Calculated properties

We ran DFT-r2SCAN on LaSb (P63/mmc) and found that its volume is 43.4 Å³ per atom. Experimentally, LaSb (Fm-3m) has a volume of 33.93 Å³/atom (diffraction).

When ordered Rb0.5K0.5CO (Cmcm, #63) is calculated with DFT (LDA), the computed smallest direct gap is 1.923 eV.

When Mn2IrCo2PdGa2 (P4mm, #99) is calculated with DFT-PBEsol, the volume is 12.8 Å³ per atom.

When CuBSSe (Cc) (at 4 GPa) is calculated with DFT-PBEsol, the electron effective mass is 0.42 electron masses.